DFT results

We ran r²SCAN on NaLi2Bi (space group Fm-3m) and found that its formation enthalpy is -0.60 eV atom⁻¹.

We ran PBEsol on Zr2NbCN2 (space group No. 107) and found that its formation enthalpy is -1.38 eV atom⁻¹.

We ran PBEsol on Ti2AlN MAX phase and found that its formation enthalpy is -1.29 eV atom⁻¹.

When Ti2NbRu3 (space group No. 123) is calculated with PBE (remark: doubtful: it includes the strain energy of another functional's geometry), the formation enthalpy is -0.56 eV atom⁻¹.

When RePt (space group No. 51) is calculated with TPSS (remark: doubtful: it includes the strain energy of another functional's geometry), the formation enthalpy is -0.05 eV atom⁻¹.

We ran PBEsol on β-SrSi2 and found that its formation enthalpy is -0.43 eV atom⁻¹. Measurements on it find a formation enthalpy of -120.9 kJ/mol (298 K, Knudsen effusion mass spectrometry and weight loss).

When InScN2 (space group P-4m2) is calculated with revPBE, the formation enthalpy is -0.81 eV atom⁻¹.

We ran PBE on kotulskite (PdTe) (space group No. 194) and found that its formation enthalpy is -0.31 eV atom⁻¹. In experiments on PdTe (P63/mmc), the formation enthalpy is -39 kJ/mol (298 K).

When IrPd3 (space group Pm-3m) is calculated with PET-OMAD-S (machine-learned potential), the formation enthalpy is 0.13 eV atom⁻¹.

When TiRuGe (space group No. 129) is calculated with PBE, the formation enthalpy is -0.52 eV atom⁻¹.

We ran r²SCAN on ordered Ta0.5Nb0.5Mo (space group No. 10) and found that its formation enthalpy is -0.09 eV atom⁻¹.

When Ge3Si5 (space group P-4m2) is calculated with PET-OMAD-S (machine-learned potential), the formation enthalpy is 0.01 eV atom⁻¹.

We ran PBEsol on MgGeO2 (space group No. 166) and found that its formation enthalpy is -1.70 eV atom⁻¹.

We ran optB88-vdW on WTaGe2Si2 (space group No. 123) and found that its formation enthalpy is -0.06 eV atom⁻¹.

We ran SevenNet-l3i5+D3(BJ) (machine-learned potential) on NaN3 (space group No. 166) and found that its formation enthalpy is -0.23 eV atom⁻¹. When it is measured, the formation enthalpy is 21.7 kJ/mol (298.15 K).

When Al4P3N (space group R3m) is calculated with PBEsol, the formation enthalpy is -0.56 eV atom⁻¹.